Q: What does DFT-r2SCAN give for orthorhombic AgLi2P in Cmcm?
A: The V/N is 17 A^3/atom.

Q: What does PBEsol+D3(BJ) give for tetragonal NpSi3 in P4/mmm?
A: The V/N is 15 A^3/atom.

Q: What does SCAN+rVV10 give for trigonal Sn2MoSe3Te3 in P3m1?
A: The V/N is 27 A^3/atom.

Task: estimate the CHGNet 0.3.0 (machine-learned potential) result for monoclinic Al2InScCu4S4Se4 in C2 (-2% biaxial strain parallel to (100)).
Answer: V/N 21 A^3/atom

Task: estimate the rev-vdW-DF2 result for tetragonal Pt5Lu2Si2 in P4/mmm.
Answer: V/N 17 A^3/atom

Task: estimate the DFT-r2SCAN result for orthorhombic Zn5MgO6 in C222 (+0.8% biaxial strain parallel to (010)).
Answer: V/N 12 A^3/atom

Q: What does DFT-r2SCAN give for fluorite-type lanthanum dihydride?
A: The V/N is 15 A^3/atom.
In the lab, it shows a volume of 15.17 Å³/atom (diffraction).

Q: What does DFT-PBEsol give for monoclinic OsAsSe in P21/c?
A: The V/N is 18 A^3/atom.